Crystal; Symmetry; Case; Method; Remark; Result; experimental value
In2AlGaO6; Cm; -; HSE06+D3(BJ); -; "hole mass (harmonic mean over directions) 1.479 m_e; shear modulus (Hill average) 47.59 GPa; Young's modulus (Hill average) 119.0 GPa; highest zone-centre vibration of the computed cell 807.2 cm⁻¹; energy of mixing from InAlO3 and InGaO3 in the Cmc21 structure 2.201 meV/atom; Poisson's ratio (Hill average) 0.251"; -
LiAgMgSiSe₃Te; P1, No. 1; -; DFT (PBEsol); -; computed smallest direct gap 1.335 eV; -
Zr₃HfCu₂; P4/mmm, No. 123; -; optB88-vdW; -; density of states within about 0.2 eV of the Fermi level 1.051 states/eV per atom; -
ZnPb₃S₂Se₂; Pmm2, No. 25; -; DFT (r2SCAN); -; "density 7.152 g/cm³; mean distance to the nearest neighbour 2.788 Å; lattice constant a 4.103 Å; lattice constant b 5.937 Å; lattice constant c 8.665 Å; mean distance from the Zn site to its 6 nearest neighbours 2.901 Å"; -
CaNiGa₂; Cmcm, No. 63; -; DFT (PBEsol); -; phonon-limited resistivity at 300 K 17.6 μΩ cm; -
galena (PbS); Fm-3m; +0.5% uniaxial strain along [110]; MACE-MPA-0 (machine-learned potential); -; "energy relative to the unstrained cell 0.109 meV/atom; uniaxial stress, positive in tension 0.258 GPa"; -
silver (Ag); Fm3̄m, No. 225; +1.6% uniaxial strain along [111]; AM05; -; "density of states within about 0.2 eV of the Fermi level 0.263 states/eV per atom; mean Fermi velocity 14.18 10⁵ m/s; Drude plasma energy (mean over directions) 9.172 eV; Drude plasma energy (in the basal plane) 9.193 eV; Drude plasma energy (along c) 9.132 eV; resistivity times mean free path, ρλ (mean over directions) 8.415 10⁻¹⁶ Ω m²"; unstrained Ag (Fm-3m): plasma energy 9 eV (approximate, Drude plasma energy), plasma energy 9.01 eV (Drude fit by eye to infrared optical constants)
cesium hexafluoroosmate(V) (CsOsF₆); R3̄m, No. 166; +2.4% shear strain between [1-100] and [11-20]; DFT (r2SCAN); -; net moment 0.38 μB/atom; -
Pt₂Pd₂Mg; Immm, No. 71; -; DFT (PBEsol); -; elastic Debye temperature 305.1 K; -
BaPdCuGa; R3m, No. 160; +1.5% biaxial strain in the (0001) plane; PET-OMAD-S (machine-learned potential); without LO-TO splitting; top optical phonon 187 cm-1; -
spinel zinc indate; Fd3̄m, No. 227; -; DFT (PBEsol); -; volume 12.7 Å³/atom; -
post-perovskite magnesium metagermanate; -; +1.5% uniaxial strain along [010]; optB88-vdW; -; "energy relative to the unstrained cell 1.833 meV/atom; uniaxial stress, positive in tension 4.474 GPa"; -